DFT results

Formula; Symmetry; System; Theory; Calculated bandgap energy [eV]; experimental value
ordered PbHgS1.5Se0.5; P3m1, trigonal; external pressure of 1.5 GPa; PBEsol; 0.3; -
GeBi2Te4; -; sheet; SCAN; 0.5; -
B20 AlPt; -; -; PBE; 0.0; band gap = 0 eV (a metal, no gap)
Na5In3O4; Pmm2, orthorhombic; uniaxial [010] strain of +1%, laterally clamped; revPBE; 0.0; -
ordered W0.5Mo0.5O3; Pmc21, orthorhombic; biaxially strained by +0.5% in the (001) plane; rev-vdW-DF2; 1.4; -
antimony selenide; Pnma, orthorhombic; uniaxial [010] strain of +3%, laterally clamped; HSE06@PBE; 1.2; unstrained Sb2Se3 (Pnma): band gap = 1.15 eV
Ga2Al4PAs5; Cm; -; WC; 1.0; -
HfZrO4; P-4m2; -; GW (G0W0 from PBE); 5.9; -